crystal	symmetry	system	functional	remark	result	experiment
Hf$_3$S$_2$SeTe$_3$	#146	-	HSEsol	-	theoretical E$_g$ (direct) 1.181 eV	-
ScInGe$_2$O$_7$	#5	neutral native In interstitial, 33-atom cell, from the pure elements	MACE-MPA-0 (machine-learned potential)	-	E$_f$ 2.81 eV	-
Pb$_4$Zn$_3$SnSe$_4$Te$_4$	#12	-	MACE-MPA-0 (machine-learned potential)	doubtful: the cell and its end members may not have kept one structure	ΔE$_{mix}$ vs. P2/m PbSnSeTe and P2/m PbZnSeTe 14.46 meV per atom	-
gallium(II) sulfide	#166	Si replacing S, 1 in 14	hybrid DFT (HSE06)	doubtful	theoretical widest gap in the density of states around E$_F$ 0.953 eV	GaS (3-layer polytype, R-3m): band gap 2.55 eV (film, room-temperature photoluminescence)
GaBNP	-	Ge replacing Ga in a sheet, 1 in 8	DFT (r2SCAN)	-	work function Φ 3.44 eV	-
Ti4CoPd	P4/mmm	neutral Ti vacancy (14-fold site), 24-atom cell	DFT (r2SCAN)	-	average outward movement of the atoms coordinating the defect site -0.020 Å; largest host-atom relaxation distance 0.095 Å	-
In8PAs7	Pm	-	B1WC	-	theoretical widest gap in the density of states around E$_F$ 0.233 eV; theoretical HOMO-LUMO energy gap ΔE$_{HL}$ 0.233 eV	-
monoclinic yttrium oxide	#12	-	hybrid DFT (HSE06)	-	theoretical widest gap in the density of states around E$_F$ 5.619 eV; theoretical HOMO-LUMO energy gap ΔE$_{HL}$ 5.619 eV	Y2O3 (cubic, Ia-3): band gap 5.6 eV